First-principles data

Within PET-OMAD-S (machine-learned potential), Ta$_{4}$TiW$_{5}$ (P4/mmm, No. 123) is found to have a C$_{44}$ of 49.03 GPa, an isotropic Poisson ratio (VRH) of 0.394, a polycrystalline longitudinal sound velocity of 4.089 km/s, a transverse acoustic velocity v$_{T}$ in polycrystalline form of 1.708 km/s and a Θ$_{D}$ (elastic) of 226.7 K.
Within LDA, ordered W$_{0.5}$Mo$_{1.5}$Ta (Cmm2, No. 35) is found to have a V/N of 15.9 Å^3/atom.
Within BEEF-vdW, rhombohedral graphite (C) (R$\bar{3}$m, No. 166) ([1$\bar{1}$00], [11$\bar{2}$0] shear strain component = +2.25%) (remark: without LO-TO splitting) is found to have a maximum zone-center phonon frequency (no LO-TO splitting) of 1579 cm⁻¹. In the lab, unstrained C (diamond, Fd-3m) shows a highest zone-centre phonon of 1332 cm⁻¹ (single crystal, Raman).
Hf$_{2}$ZrMoSe$_{8}$ (C2/m, No. 12) was studied in r2SCAN (remark: not the ground state), where its near-Fermi-level density of states (DOS, window half-width ≈ 0.4 eV) equals 0.292 states/eV per atom, its spin polarization around the Fermi energy equals 75.69 % and its highest spin moment of any atom equals 1.710 μ_B.
Within HSE06, CaZn2Ga4 (I4/mmm) is found to have a formation energy of -0.19 eV atom⁻¹.
B1 CaO ((111)-plane biaxial strain: +1.6%) was studied in r2SCAN, where its V/N equals 14.1 Å^3/atom. Experimentally, unstrained CaO (Fm-3m) has a volume of 13.94 Å³/atom (298 K, diffraction).
Within r2SCAN, Pt$_{4}$AlGa$_{3}$Ge$_{4}$ (P$\bar{4}$3m, No. 215) is found to have a near-Fermi-level density of states (DOS, window half-width ≈ 0.4 eV) of 0.292 states/eV per atom.
Within HISS, SnB (R3m, No. 160) is found to have a near-Fermi-level density of states (DOS, window half-width ≈ 0.2 eV) of 0.213 states/eV per atom and an average electron speed at the Fermi level of 12.49 10⁵ m/s.